Computed values

Q: What does r²SCAN+rVV10 give for a (102) slab of Mg<sub>2</sub>HgCdS<sub>4</sub> (space group #121)?
A: The ionization energy is 6.4 eV.

Q: What does r²SCAN+rVV10 give for a (011) slab of CsHg<sub>3</sub>Bi (space group #63)?
A: The work function is 3.6 eV.

Task: estimate the r2SCAN result for Li5MgIn2 (space group I4/mmm).
Answer: volume 19 Å³ per atom

Q: What does r2SCAN give for Sc<sub>11</sub>Ru<sub>4</sub> (space group #225)?
A: The density is 5.03 g/cm³, the energy above competing phases is -6 meV/atom, the cohesive energy is 5.04 eV/atom and the states at Fermi level is 0.45 per eV per atom.

Task: estimate the HSE06 result for Bi3ScMo2O12 (space group C2/c).
Answer: least vertical distance from the electrons' band to the next, near its edge, in HSE06, up to 5 eV 0.00 eV

Q: What does r²SCAN+rVV10 give for CaY<sub>4</sub>Hg<sub>2</sub>Te<sub>2</sub> (space group #64)?
A: The volume is 28 Å³ per atom.

Q: What does r2SCAN give for ScTe (space group #225)?
A: The shear modulus is 33 GPa and the Young's modulus is 84 GPa.

Q: What does r2SCAN give for Rb3MgH5 (space group I4/mcm)?
A: The volume is 21 Å³ per atom.
In the lab, Rb3MgH5 (P4/ncc) shows a volume of 22.23 Å³/atom (diffraction).